DFT results

* RbPbRhF6 (F-43m), at 2 GPa: WC calculated energy gap 1.76 eV
* CsCuBr2 (P4/nmm, #129): PBEsol+D3(BJ) (remark: without LO-TO splitting) highest optical phonon frequency at Γ 204 cm^-1
* FeCuSbAsO6 (R3, #146): DFT-PBEsol (remark: doubtful: the gap is so narrow that the bands may be crossed or inverted) calculated energy gap 0.05 eV
* RuCu3Al4 (P4/mmm): DFT-PBEsol mean atomic volume 12.9 Å3/atom
* MnNi5In4 (P4/mmm, #123): DFT-PBEsol mean atomic volume 14.3 Å3/atom
* monoclinic CoGe: r2SCAN+rVV10 calculated energy gap 0.00 eV [experimental value: CoGe (P213): band gap = 0 eV (metallic, no gap)]
* tetragonal Heusler MnRh2Sb: DFT-r2SCAN ΔH_f -0.50 eV/atom
* Cu2Ni3Sn2 (C2/m, #12): SevenNet-l3i5 (machine-learned potential) mean atomic volume 16.0 Å3/atom